Computed values

Bi1 Cs3 S4 (space group Pnma, orthorhombic) | hybrid DFT (HSE06) | calculated band-gap energy 2.3 eV
Cd1 Cu2 Se8 Si3 (space group C2, monoclinic) | DFT (r2SCAN) | bulk elastic modulus 39 GPa
Fe1 Ir1 Si1 (space group Pnma, orthorhombic) | DFT (r2SCAN) | largest atomic magnetic moment 3.03 μB | μ0M 0.86 T | absolute value of the spin polarization at EF 24 % | FM stabilisation energy against the most favourable competing order 48 meV per magnetic atom
CaZnZrF8 (space group I-4) | a hybrid's calculation of manganese's light (HSE06 ΔSCF on r2SCAN+U's structure, scaled to measurement) | Eem(Mn²⁺) 2.32 eV
In2 O36 Sn17 Sr17 (space group Pm, monoclinic) | HSE06+D3 | net magnetization 0.0 Bohr magnetons per atom
Mn1 N18 Nb35 (space group P1, triclinic) | DFT (r2SCAN) | net magnetization 0.0 Bohr magnetons per atom
Cd4 Ge3 N8 Sn1 (space group P1, triclinic) | DFT (r2SCAN) | volume 14 Å³ per atom
Cs3 Na1 S8 W2 (space group P-3m1, trigonal) | DFT (r2SCAN) | net magnetization 0.0 Bohr magnetons per atom
C1 Ga2 Ni1 W3 (space group Fd-3m, cubic), (211) slab, NM calculation | DFT (PBEsol) | surface formation energy 2.5 J/m2
Cu2 S3 Si1 (space group Imm2, orthorhombic) | hybrid DFT (HSE06) | calculated smallest direct gap 1.18 eV [measured: Cu2 S3 Si1 (Cc): band gap = 2.56 eV (powder)]
ordered Mg0.8Zn0.2O (space group Cmmm, orthorhombic) | DFT (r2SCAN) | volume 9 Å³ per atom
Au1 N1 Zr2 (space group Cmcm, orthorhombic), (001) slab | DFT (r2SCAN) | electron work function 3.7 eV